Calculated properties

Compound  Space group  System  Method  Remark  Result  observed
Nb2WB6  R-3m  -  LDA (VWN)  -  density of states within about 0.2 eV of the Fermi energy 0.411 states/eV per atom  -
PbO2 (plumbic oxide)  C2/m  pressure: 3 GPa  r²SCAN  -  atomic volume 13.8 Å³ per atom  PbO2 (P42/mnm) at ambient pressure: volume 13.88 Å³/atom (diffraction)
CGe5  P21  -  PBEsol  -  lowest zone-center optical phonon frequency (negative if imaginary) 39.78 1/cm  -
Fe2NNiZn  P4/mmm  -  N12  without LO-TO splitting  highest Γ-point phonon frequency 642 1/cm  -
CaMoO4 (calcium molybdenum oxide)  P21/c  -  PBEsol  -  lowest zone-center optical phonon frequency (negative if imaginary) 12.41 1/cm  -
Pd3Cu  P4/mmm  -  HISS  -  atomic volume 14.3 Å³ per atom  -
GaMnNb  I4mm  -  PBEsol  -  mass per unit volume 8.572 g/cm^3; average nearest-neighbor distance 2.566 Å; unit cell dimension a 3.065 Å; unit cell dimension c 8.975 Å; Nb-site bond length averaged over the 14 nearest neighbours 2.821 Å  -
PbTiO3 (lead(II) titanate)  P21/m  ε_biax = -1.5% in the (100) plane  r²SCAN  -  static dielectric constant ε0 25.0  unstrained PbTiO3 (phase not stated): static permittivity 200 (approximate, ceramic with PbTiO3 main phase)